Calculated properties

formula  space group  case  expt.  functional  result
tetragonal KNaTaNbO6  P42mc, No. 105  -  -  r2SCAN  mass density 5.69 g/cm³; E_hull (compound itself excluded from the hull) 18 meV per atom; E_coh 6.16 eV/atom
monoclinic Tl2Ge2O7  C2/m, No. 12  -  -  r2SCAN  K0 121 GPa
monoclinic RbCu2PaS4  C2/m, No. 12  -  -  r2SCAN  mass density 4.89 g/cm³; E_hull (compound itself excluded from the hull) -88 meV per atom; E_coh 4.64 eV/atom
cubic ScAl  Pm-3m, No. 221  -  -  r2SCAN  volume 19.2 Å3/atom
AgGe3Te4  Pm  -  -  r2SCAN+rVV10  K0 46 GPa
HgBe2Te3  I-4m2  interstitial H  -  r2SCAN, against HSE06's band edges  donor transition level below the conduction band minimum 1.40 eV; acceptor charge transition level referenced to the VBM 0.53 eV; deepest defect energy level (above the VBM or below the CBM, whichever is closer) 0.53 eV; formation energy of H_i⁺ at the VBM relative to H2 gas 1.32 eV
SrCa3Hf4O12  Pmc21  -  -  r2SCAN  mass density 7.15 g/cm³; E_hull (compound itself excluded from the hull) 6 meV per atom; E_coh 7.03 eV/atom
rhombohedral W3N4  R-3m, No. 166  -  -  r2SCAN+rVV10  ΔEf -0.26 eV/atom
NiCrTe4  C2/m  (100) surface  -  r2SCAN+rVV10  surface energy σ 0.24 J/m²
cubic Sc6Ta2C7(1 0 0) surface  P4332, No. 212  -  -  r2SCAN  surface energy σ 1.44 J/m²
TiO2-II  Pbcn, No. 60  -  TiO2 (P42/mnm): Young's modulus = 285.1 GPa (Hill average of measured elastic constants); TiO2 (rutile, P42/mnm): shear modulus = 108.1 GPa (isotropic polycrystalline average)  r2SCAN+U+rVV10  shear modulus G 100 GPa; Young modulus 262 GPa
tetragonal AgCu2TaTe4  P-42m, No. 111  -  -  HSE06  calculated energy band gap 1.74 eV